PET-OMAD-S+D3(BJ) (machine-learned potential) predicts that barium strontium calcium selenide (BaSr2CaSe4) (space group P2/m) (-2% uniaxial strain parallel to [100]) has a ΔE vs. the undeformed cell of 2.061 meV per atom and a uniaxial tensile stress (negative in compression) of -1.125 GPa.
HSE06 predicts that rubidium tantalum arsenide (RbTaAs2) (space group I-42d) has a volume of 36.1 Å³ per atom.
r²SCAN gives strontium telluride (Sr4Te3) (space group R-3m) a volume of 41.5 Å³ per atom.
GGA-PBEsol predicts that magnesium cadmium telluride (MgCd3Te4) (space group P3m1) (+1% uniaxial strain parallel to [1-100]) (remark: without LO-TO splitting) has a highest phonon wavenumber at q = 0 (without LO–TO splitting) of 255 cm⁻¹.
PET-MAD-S 1.6 (machine-learned potential) predicts that SnSi3CGe3 (space group Pmm2) has a Voigt–Reuss–Hill shear modulus of 56.89 GPa, a Hill-averaged Young's modulus of 140.4 GPa, a ν (Hill average) of 0.234, a Vickers hardness (empirical model) of 8.590 GPa, a v_L (polycrystal) of 5.990 km s⁻¹ and a shear sound speed (polycrystalline) of 3.529 km s⁻¹.
HISS predicts that Mg2Cd4S3Se3 (space group Cm) has a calculated smallest direct gap of 1.887 eV.
r²SCAN+D3(BJ) gives Ca2SiGeO6 (space group Fm-3m) a maximum zone-centre phonon frequency ω_max of the modelled cell of 931.8 cm⁻¹.
GGA-PBEsol gives hcp ruthenium (-3% uniaxial strain parallel to [11-20]) a volume of 13.1 Å³ per atom. Experiment gives unstrained Ru (P63/mmc) a volume of 13.57 Å³/atom (diffraction).
GGA-PBEsol predicts that In7P5As2 (space group R3m) has a ΔH_f of -0.20 eV atom⁻¹.
r²SCAN gives M'-type yttrium tantalate (-1% (100) biaxial strain) a volume of 12.1 Å³ per atom. In the lab, unstrained YTaO4 (P2/c) shows a volume of 12.22 Å³/atom (diffraction).
PET-MAD-S 1.6 (machine-learned potential) gives CsKLi4LaAcAs4 (space group Cm) a Voigt–Reuss–Hill shear modulus of 23.08 GPa, a Hill-averaged Young's modulus of 54.70 GPa, a maximum zone-centre phonon frequency ω_max of the modelled cell of 387.2 cm⁻¹, a ν (Hill average) of 0.185, a v_L (polycrystal) of 3.643 km s⁻¹ and a shear sound speed (polycrystalline) of 2.264 km s⁻¹.
r²SCAN predicts that magnesium zinc oxide (MgZnO2) (space group R3m) (pressurized to 2 GPa) has a cell length a of 3.214 angstrom, a unit-cell edge length c of 15.64 angstrom, a calculated density of 4.331 g/cm3, an average distance from each atom to its closest neighbor of 1.958 angstrom, a shortest O–neighbor distance in the first coordination shell of 1.953 angstrom and a longest O bond length in the first coordination shell of 1.977 angstrom.
WC gives VSi (space group P213) (on the lattice of CrSi) a density of states within about 0.2 eV of the Fermi energy of 0.448 states/eV per atom.
HSE06 gives Ta2Co3Ni intermetallic (space group R-3m) a shear sound speed (polycrystalline) of 3.032 km s⁻¹ and a Debye temperature from elastic constants of 435.4 K.
GGA-PBEsol gives cesium silver hafnium sulfide (Cs2Ag2HfS4) (space group C222) an electron effective mass m* of 0.34 mₑ.
HLE17 predicts that TaPtGa intermetallic (space group F-43m) has an electron effective mass m* of 0.10 mₑ.
rMS-RPBEl gives hafnium germanate (space group Cmmm) a volume of 11.2 Å³ per atom. In the lab, HfGeO4 (I41/a) shows a volume of 10.34 Å³/atom (diffraction).
GGA-PBEsol predicts that CsGeO6I (space group P312) has an elastic stiffness c33 of 63.25 GPa, an elastic stiffness c44 of 13.09 GPa, a ν (Hill average) of 0.299, a v_L (polycrystal) of 4.455 km s⁻¹, a shear sound speed (polycrystalline) of 2.386 km s⁻¹ and a Debye temperature from elastic constants of 310.1 K.
MACE-MPA-0 (machine-learned potential) gives MgHf2Ti intermetallic (space group P4/mmm) a lowest q = 0 optical phonon frequency ν_opt (minus sign if imaginary) of 78.40 cm⁻¹.
r²SCAN gives Ga5As4Sb (space group R3m) (at 6 GPa) a cell length a of 3.973 angstrom, a unit-cell edge length c of 48.73 angstrom, a calculated density of 5.760 g/cm3, an average distance from each atom to its closest neighbor of 2.410 angstrom, a shortest Ga–neighbor distance in the first coordination shell of 2.384 angstrom and a longest Ga bond length in the first coordination shell of 2.573 angstrom.
SevenNet-0 (machine-learned potential) predicts that gallium aluminum indium antimonide (GaAlIn2Sb4) (space group Cm) has a volume of 33.3 Å³ per atom.
Stillinger-Weber (force field) gives cadmium mercury sulfide (Cd3Hg2S5) (space group I-4m2) a lowest q = 0 optical phonon frequency ν_opt (minus sign if imaginary) of 54.09 cm⁻¹.
DD-RSH-CAM gives lithium tantalum oxide (Li7TaO6) (space group R3) (-2.25% (11-20) biaxial strain) a calculated smallest direct gap of 8.323 eV.
r²SCAN predicts that calcium peroxide (space group C2/c) (+3% uniaxial strain parallel to [010]) has a static dielectric constant of 9.1.
HSE06 gives Ag2SeI4 (space group I4/m) (with the lattice vectors of Ag2TeI4) a calculated smallest direct gap of 2.300 eV.
GGA-PBEsol gives tin lead silicide (SnPbSi) (space group P-3m1) a density of states within about 0.2 eV of the Fermi energy of 0.290 states/eV per atom, a Voigt–Reuss–Hill shear modulus of 13.23 GPa, a Hill-averaged Young's modulus of 35.88 GPa, an elastic stiffness c11 of 54.12 GPa, an elastic stiffness c12 of 35.34 GPa and an elastic stiffness c13 of 29.51 GPa.
r²SCAN gives barium strontium mercury arsenide (BaSrHgAs2) (space group Cmc21) (with the lattice vectors of BaSrHgP2) (remark: without LO-TO splitting) a highest phonon wavenumber at q = 0 (without LO–TO splitting) of 185 cm⁻¹.
GGA-PBEsol predicts that gold indium gallium oxide (Au4In3GaO8) (space group P-3m1) has a ΔH_f of -1.02 eV atom⁻¹.
LDA gives HfZrS3Te (space group P3m1) (+1.5% (0001) biaxial strain) a calculated energy gap of 0.00 eV.
TPSSh predicts that NaLi2AgI4 (space group I-42m) (-4.5% uniaxial strain along [110]) has a calculated smallest direct gap of 4.022 eV.
HSE06 gives silver cadmium oxide (Ag2CdO4) (space group I41/a) a calculated smallest direct gap of 2.124 eV.
r²SCAN gives MnFeNi10 (space group C2/m) a ⟨d_NN⟩ (Fe site, 12-fold coordination) of 2.484 angstrom.